Computed values

formula & symmetry & theory & volume [Å³ per atom] & measured \\
\hline
O$_{2}$Ti & Pmmn & r2SCAN+rVV10 & 11.0 & O2Ti (P42/mnm): volume 10.41 Å³/atom (diffraction) \\
AcCsO$_{6}$Ti$_{2}$ & Pm-3m & r2SCAN+rVV10 & 12.8 & - \\
Fe2Au & I41/amd & r²SCAN & 14.1 & - \\
Ag15Hg2Al15O32 & C2/m & r²SCAN & 11.3 & - \\
L12 AuPd$_{3}$ & - & r²SCAN & 15.6 & - \\
BaPtSn$_{2}$ & Cmcm & r²SCAN & 27.6 & - \\
Ag$_{14}$Co$_{17}$Mn$_{4}$O$_{42}$ & P3 & r2SCAN+U+rVV10 & 10.7 & - \\
InRu$_{2}$Th$_{2}$ & Cmmm & GGA-PBEsol & 22.9 & - \\